{"formula": "Ag1 F6 In1 V1", "sg": "No. 216", "xc": "DFT-LDA", "net spin moment [μB/atom]": 0.11}
{"formula": "MnAg2", "sg": "C2/m", "xc": "BLYP", "net spin moment [μB/atom]": 0.00}
{"formula": "Al2 Fe1 Mn3 Zn2", "sg": "No. 69", "xc": "PBEsol+SOC", "net spin moment [μB/atom]": 1.20}
{"formula": "Cr1 Pt9 Ti2", "sg": "No. 123", "case": "-3% biaxial strain in the (110) plane", "xc": "GGA-PBEsol", "net spin moment [μB/atom]": 0.27}
{"formula": "YCr2Si2", "sg": "I4/mmm", "xc": "HSE", "net spin moment [μB/atom]": 0.00}
{"formula": "Al1 Fe6 Ge1", "sg": "No. 187", "case": "spins ferromagnetic", "xc": "optB88-vdW", "net spin moment [μB/atom]": 1.55}
{"formula": "Bi2 Pr1 Zn3", "sg": "No. 164", "xc": "TASK", "net spin moment [μB/atom]": 0.43}
{"formula": "CuS2C2O6F6", "sg": "P-1", "case": "-1.5% uniaxial strain along [010]", "xc": "r²SCAN+D3(BJ)", "net spin moment [μB/atom]": 0.06}
{"formula": "Cu1 O6 Pb1 Pt2", "sg": "No. 65", "case": "on the lattice of PbPdPt2O6", "xc": "LAK", "net spin moment [μB/atom]": 0.00}
{"formula": "Fe5 Si1 Sn2", "sg": "No. 65", "case": "-1.5% uniaxial strain along [010]", "xc": "GGA-PBEsol", "remark": "not the ground state", "net spin moment [μB/atom]": 0.19}
{"formula": "Co3 Ni7", "sg": "No. 38", "case": "-1% uniaxial strain along [100]", "xc": "rMS-RPBEl", "net spin moment [μB/atom]": 1.01}
{"formula": "Ca2 Ir1 Sm1", "sg": "No. 63", "xc": "r²SCAN+SOC", "net spin moment [μB/atom]": 1.49}
{"formula": "Nb1 Ni8", "sg": "No. 139", "xc": "r²SCAN", "net spin moment [μB/atom]": 0.23}
{"formula": "Fe3 Pt1", "sg": "No. 123", "xc": "WC", "net spin moment [μB/atom]": 2.14, "measured": "Fe3 Pt1 (Cu3Au type, Pm-3m): saturation moment per atom = 2.24 μB (0 K, ordered state)"}
{"formula": "Np1 Pd2 Si2", "sg": "No. 139", "xc": "r²SCAN+SOC", "remark": "not the ground state", "net spin moment [μB/atom]": 0.75}
{"formula": "rosiaite-type MnSb2O6", "xc": "r²SCAN", "net spin moment [μB/atom]": 0.56, "measured": "saturation moment per atom = 0.5444 μB (powder, in a saturating field, 2.4 K, pulsed-field magnetisation up to 25 T)"}
{"formula": "VTe", "sg": "Cmcm", "case": "+2.4% uniaxial strain along [100], other dimensions held", "xc": "DFT-LDA", "net spin moment [μB/atom]": 0.00}
{"formula": "W2MoVTe8", "sg": "P3m1", "case": "-1.5% biaxial strain in the (0001) plane", "xc": "HSE", "net spin moment [μB/atom]": 0.08}
{"formula": "MnV5B8", "sg": "C2", "case": "-1.5% biaxial strain in the (100) plane, other dimensions held", "xc": "GGA-PBEsol", "net spin moment [μB/atom]": 0.00}
{"formula": "Ta4RuCo4Ni", "sg": "P4/mmm", "xc": "r²SCAN", "remark": "doubtful", "net spin moment [μB/atom]": 0.51}
{"formula": "Co1 Pd1", "sg": "No. 166", "xc": "DFT-LDA", "net spin moment [μB/atom]": 1.06, "measured": "Co1 Pd1 (alloy, Fm-3m): saturation moment per atom = 1.165 μB (magnetic induction)"}
{"formula": "Ga3 Pu1", "sg": "No. 221", "xc": "HSE", "net spin moment [μB/atom]": 0.00}
{"formula": "NiW", "sg": "Pm-3m", "case": "on the lattice of NiMn", "xc": "r²SCAN", "net spin moment [μB/atom]": 0.04}
{"formula": "Co6 Pt1 Rh1", "sg": "No. 187", "xc": "HSE", "net spin moment [μB/atom]": 1.69}